Computed values

| formula | symmetry | case | method | remark | result | expt. |
|---|---|---|---|---|---|---|
| ordered Ga0.75Al0.25N | Cm, no. 8 | - | DFT-r2SCAN | - | lattice thermal conductivity in its best direction at 300 K by the Boltzmann equation in r2SCAN 158.70 W/(m K) | - |
| Mg3Sb2 | C2/m | temperature: 300 | DFT-r2SCAN | - | lattice thermal conductivity in its best direction at 300 K by the Boltzmann equation in r2SCAN 0.70 W/(m K); mean lattice thermal conductivity with one isotope of each element at 300 K by the Boltzmann equation in r2SCAN 0.68 W/(m K); share of the heat-carrying phonons' scattering that is by four-phonon collisions at 300 K by the Boltzmann equation in r2SCAN 15.0 %; free path beyond which half of the heat is carried at 300 K by the Boltzmann equation in r2SCAN 9.5 nm; lattice thermal conductivity along a at 300 K by the Boltzmann equation in r2SCAN 0.69 W/(m K); lattice thermal conductivity along b at 300 K by the Boltzmann equation in r2SCAN 0.66 W/(m K) | Mg3Sb2 (P-3m1): thermal conductivity = 1.55 W/(m K) (single crystal, in the basal plane, steady state below 300 K) |
| ordered W0.5Mo0.5S2 | Pmmn, no. 59 | temperature: 300 | r²SCAN+rVV10 | - | lattice thermal conductivity in its best direction at 300 K by the Boltzmann equation in r2SCAN 99.77 W/(m K); mean lattice thermal conductivity with one isotope of each element at 300 K by the Boltzmann equation in r2SCAN 66.09 W/(m K); share of the heat-carrying phonons' scattering that is by four-phonon collisions at 300 K by the Boltzmann equation in r2SCAN 2.3 %; free path beyond which half of the heat is carried at 300 K by the Boltzmann equation in r2SCAN 184.7 nm; lattice thermal conductivity along a at 300 K by the Boltzmann equation in r2SCAN 2.96 W/(m K); lattice thermal conductivity along b at 300 K by the Boltzmann equation in r2SCAN 99.77 W/(m K) | - |
| ZnBe7O8 | P3m1, no. 156 | temperature: 300 | DFT-r2SCAN | - | lattice thermal conductivity in its best direction at 300 K by the Boltzmann equation in r2SCAN 51.55 W/(m K); mean lattice thermal conductivity with one isotope of each element at 300 K by the Boltzmann equation in r2SCAN 46.89 W/(m K); share of the heat-carrying phonons' scattering that is by four-phonon collisions at 300 K by the Boltzmann equation in r2SCAN 3.8 %; free path beyond which half of the heat is carried at 300 K by the Boltzmann equation in r2SCAN 53.4 nm; lattice thermal conductivity along a at 300 K by the Boltzmann equation in r2SCAN 41.70 W/(m K); lattice thermal conductivity along b at 300 K by the Boltzmann equation in r2SCAN 41.70 W/(m K) | - |
| Al2SnO5 | C2/c, no. 15 | temperature: 300, grain: 20 | DFT-r2SCAN | - | lattice thermal conductivity in its best direction at 300 K by the Boltzmann equation in r2SCAN 14.30 W/(m K); mean lattice thermal conductivity with one isotope of each element at 300 K by the Boltzmann equation in r2SCAN 13.10 W/(m K); share of the heat-carrying phonons' scattering that is by four-phonon collisions at 300 K by the Boltzmann equation in r2SCAN 3.1 %; free path beyond which half of the heat is carried at 300 K by the Boltzmann equation in r2SCAN 50.5 nm; lattice thermal conductivity along a at 300 K by the Boltzmann equation in r2SCAN 12.06 W/(m K); lattice thermal conductivity along b at 300 K by the Boltzmann equation in r2SCAN 12.31 W/(m K) | - |
| ordered WTe0.5Se1.5 | P3m1, no. 156 | temperature: 300 | r²SCAN+rVV10 | - | lattice thermal conductivity in its best direction at 300 K by the Boltzmann equation in r2SCAN 42.30 W/(m K); mean lattice thermal conductivity with one isotope of each element at 300 K by the Boltzmann equation in r2SCAN 30.47 W/(m K); share of the heat-carrying phonons' scattering that is by four-phonon collisions at 300 K by the Boltzmann equation in r2SCAN 2.3 %; free path beyond which half of the heat is carried at 300 K by the Boltzmann equation in r2SCAN 126.8 nm; lattice thermal conductivity along a at 300 K by the Boltzmann equation in r2SCAN 42.30 W/(m K); lattice thermal conductivity along b at 300 K by the Boltzmann equation in r2SCAN 42.30 W/(m K) | - |
| CaAlTiN3 | P21 | - | DFT-r2SCAN | - | lattice thermal conductivity in its best direction at 300 K by the Boltzmann equation in r2SCAN 18.36 W/(m K) | - |
| BaNiO3 | P63cm | temperature: 300 | DFT-r2SCAN | - | lattice thermal conductivity in its best direction at 300 K by the Boltzmann equation in r2SCAN 36.70 W/(m K); mean lattice thermal conductivity with one isotope of each element at 300 K by the Boltzmann equation in r2SCAN 15.46 W/(m K); share of the heat-carrying phonons' scattering that is by four-phonon collisions at 300 K by the Boltzmann equation in r2SCAN 11.7 %; free path beyond which half of the heat is carried at 300 K by the Boltzmann equation in r2SCAN 19.0 nm; lattice thermal conductivity along a at 300 K by the Boltzmann equation in r2SCAN 2.62 W/(m K); lattice thermal conductivity along b at 300 K by the Boltzmann equation in r2SCAN 2.62 W/(m K) | - |
| K2GaAlSn4 | P21, no. 4 | temperature: 300 | DFT-r2SCAN | - | lattice thermal conductivity in its best direction at 300 K by the Boltzmann equation in r2SCAN 1.33 W/(m K); mean lattice thermal conductivity with one isotope of each element at 300 K by the Boltzmann equation in r2SCAN 1.24 W/(m K); share of the heat-carrying phonons' scattering that is by four-phonon collisions at 300 K by the Boltzmann equation in r2SCAN 8.7 %; free path beyond which half of the heat is carried at 300 K by the Boltzmann equation in r2SCAN 50.8 nm; lattice thermal conductivity along a at 300 K by the Boltzmann equation in r2SCAN 1.06 W/(m K); lattice thermal conductivity along b at 300 K by the Boltzmann equation in r2SCAN 1.33 W/(m K) | - |
| VCr3Si | R3m, no. 160 | temperature: 300 | DFT-r2SCAN | without scattering by spins | lattice thermal conductivity in its best direction at 300 K by the Boltzmann equation in r2SCAN 61.06 W/(m K); mean lattice thermal conductivity with one isotope of each element at 300 K by the Boltzmann equation in r2SCAN 68.66 W/(m K); lattice thermal conductivity along a at 300 K by the Boltzmann equation in r2SCAN 61.06 W/(m K); lattice thermal conductivity along b at 300 K by the Boltzmann equation in r2SCAN 61.06 W/(m K); lattice thermal conductivity along c at 300 K by the Boltzmann equation in r2SCAN 56.20 W/(m K) | - |
| Ba6Cu3Sn3SbSe16 | R3c | temperature: 300 | DFT-r2SCAN | - | lattice thermal conductivity in its best direction at 300 K by the Boltzmann equation in r2SCAN 0.71 W/(m K); mean lattice thermal conductivity with one isotope of each element at 300 K by the Boltzmann equation in r2SCAN 0.64 W/(m K); share of the heat-carrying phonons' scattering that is by four-phonon collisions at 300 K by the Boltzmann equation in r2SCAN 7.4 %; free path beyond which half of the heat is carried at 300 K by the Boltzmann equation in r2SCAN 41.4 nm; lattice thermal conductivity along a at 300 K by the Boltzmann equation in r2SCAN 0.60 W/(m K); lattice thermal conductivity along b at 300 K by the Boltzmann equation in r2SCAN 0.60 W/(m K) | - |
| BiGeTe3 | Cmc21 | temperature: 300 | r²SCAN+rVV10 | - | lattice thermal conductivity in its best direction at 300 K by the Boltzmann equation in r2SCAN 2.70 W/(m K); mean lattice thermal conductivity with one isotope of each element at 300 K by the Boltzmann equation in r2SCAN 2.02 W/(m K); share of the heat-carrying phonons' scattering that is by four-phonon collisions at 300 K by the Boltzmann equation in r2SCAN 9.0 %; free path beyond which half of the heat is carried at 300 K by the Boltzmann equation in r2SCAN 48.7 nm; lattice thermal conductivity along a at 300 K by the Boltzmann equation in r2SCAN 2.51 W/(m K); lattice thermal conductivity along b at 300 K by the Boltzmann equation in r2SCAN 2.70 W/(m K) | - |
| RbCa2Y3In2Te8 | C2/m | temperature: 300 | DFT-r2SCAN | - | lattice thermal conductivity in its best direction at 300 K by the Boltzmann equation in r2SCAN 1.55 W/(m K); mean lattice thermal conductivity with one isotope of each element at 300 K by the Boltzmann equation in r2SCAN 1.40 W/(m K); share of the heat-carrying phonons' scattering that is by four-phonon collisions in r2SCAN at 300 K 14 %; free path beyond which half of the heat is carried at 300 K by the Boltzmann equation in r2SCAN 15.2 nm; lattice thermal conductivity along a at 300 K by the Boltzmann equation in r2SCAN 1.50 W/(m K); lattice thermal conductivity along b at 300 K by the Boltzmann equation in r2SCAN 1.42 W/(m K) | - |
| cristobalite-type boron arsenate | I-4, no. 82 | temperature: 300 | DFT-r2SCAN | - | lattice thermal conductivity in its best direction at 300 K by the Boltzmann equation in r2SCAN 45.13 W/(m K); mean lattice thermal conductivity with one isotope of each element at 300 K by the Boltzmann equation in r2SCAN 42.71 W/(m K); share of the heat-carrying phonons' scattering that is by four-phonon collisions at 300 K by the Boltzmann equation in r2SCAN 10.3 %; free path beyond which half of the heat is carried at 300 K by the Boltzmann equation in r2SCAN 81.8 nm; lattice thermal conductivity along a at 300 K by the Boltzmann equation in r2SCAN 45.13 W/(m K); lattice thermal conductivity along b at 300 K by the Boltzmann equation in r2SCAN 45.13 W/(m K) | - |
| CsInSb4 | Pnma | temperature: 300 | DFT-r2SCAN | - | lattice thermal conductivity in its best direction at 300 K by the Boltzmann equation in r2SCAN 2.63 W/(m K); mean lattice thermal conductivity with one isotope of each element at 300 K by the Boltzmann equation in r2SCAN 1.25 W/(m K); share of the heat-carrying phonons' scattering that is by four-phonon collisions at 300 K by the Boltzmann equation in r2SCAN 17.3 %; free path beyond which half of the heat is carried at 300 K by the Boltzmann equation in r2SCAN 14.2 nm; lattice thermal conductivity along a at 300 K by the Boltzmann equation in r2SCAN 0.58 W/(m K); lattice thermal conductivity along b at 300 K by the Boltzmann equation in r2SCAN 2.63 W/(m K) | - |
| In4Te2S | P2/m, no. 10 | - | r²SCAN+rVV10 | - | lattice thermal conductivity in its best direction at 300 K by the Boltzmann equation in r2SCAN 0.57 W/(m K) | - |